DFT results

According to r2SCAN+rVV10, InScTe$_{3}$ (R3m, #160) has an average volume per atom of 33.0 Å^3/atom.
At the r2SCAN+rVV10 level, Cu$_{3}$K$_{3}$As$_{2}$ (R$\bar{3}$m, #166) shows an average volume per atom of 23.8 Å^3/atom.
At the r2SCAN+rVV10 level, Sn2Te3 (P-31m) shows an average volume per atom of 38.1 Å^3/atom.
According to r²SCAN, RuCoMn$_{6}$ (C2/m, #12) has an average volume per atom of 13.4 Å^3/atom.
According to r²SCAN, Cu$_{4}$S$_{3}$Br (Pmn2$_{1}$, #31) has an average volume per atom of 18.6 Å^3/atom.
According to r²SCAN, Sn$_{4}$Pd$_{15}$Dy (P4/mmm, #123) has an average volume per atom of 16.2 Å^3/atom.
According to r²SCAN, β-Mg3As2 (P-3m1) has an average volume per atom of 21.2 Å^3/atom. In experiments on Mg3As2 (Pn-3m), the volume is 22.70 Å³/atom (diffraction).
According to r²SCAN, Au$_{4}$Ag$_{5}$Li (P$\bar{1}$, #2) has an average volume per atom of 17.0 Å^3/atom.
At the r2SCAN+rVV10 level, CuSbAs$_{2}$ (I$\bar{4}$2d, #122) shows an average volume per atom of 23.9 Å^3/atom.
At the r²SCAN level, D019 Fe3Sn (P63/mmc) shows an average volume per atom of 14.2 Å^3/atom. Experimentally, it has a volume of 13.98 Å³/atom (diffraction).
According to r²SCAN, α-cristobalite silicon(IV) oxide has an average volume per atom of 14.3 Å^3/atom. Measurements on it find a volume of 14.11 Å³/atom (10 K, diffraction).
According to r²SCAN, AlFeHf (Cmcm, #63) has an average volume per atom of 15.7 Å^3/atom.
At the r2SCAN+rVV10 level, LaMgGa (P-62m) shows an average volume per atom of 25.3 Å^3/atom. Measurements on LaMgGa (P-62m) find a volume of 25.56 Å³/atom (diffraction).
According to r²SCAN, TaTiN (P3m1, #156) has an average volume per atom of 12.8 Å^3/atom.
At the r²SCAN level, Ir$_{2}$MgLa$_{2}$ (C2/c, #15) shows an average volume per atom of 23.4 Å^3/atom.
At the r2SCAN+rVV10 level, SnTl$_{2}$Sb$_{2}$S$_{6}$ (P$\bar{3}$, #147) shows an average volume per atom of 26.8 Å^3/atom.
At the r²SCAN level, Sr$_{7}$HfB$_{6}$O$_{18}$ (R$\bar{3}$, #148) shows an average volume per atom of 13.3 Å^3/atom.
According to r²SCAN, Li$_{2}$Cs$_{2}$GeO$_{4}$ (Ibam, #72) has an average volume per atom of 16.1 Å^3/atom. In experiments on Li2Cs2GeO4 (P-1), the volume is 16.72 Å³/atom (diffraction).
According to r2SCAN+rVV10, MgCa (Pm$\bar{3}$m, #221) has an average volume per atom of 30.9 Å^3/atom.
According to r2SCAN+rVV10, hexagonal dilithium peroxide has an average volume per atom of 7.9 Å^3/atom. Experiment gives Li2O2 (P63/mmc) a volume of 8.37 Å³/atom (diffraction).
At the r2SCAN+rVV10 level, Li2BeI4 (I-4) shows an average volume per atom of 31.7 Å^3/atom.
According to r2SCAN+U, Zn3Ni2Mn4O12 (C2/c) has an average volume per atom of 10.3 Å^3/atom.
At the r²SCAN level, IrFe$_{2}$ (I4/mmm, #139) shows an average volume per atom of 13.0 Å^3/atom.
According to r2SCAN+U, α-sodium ferrite (R$\bar{3}$m, #166) has an average volume per atom of 10.6 Å^3/atom. Experimentally, NaFeO2 (Pna21) has a volume of 13.60 Å³/atom (diffraction).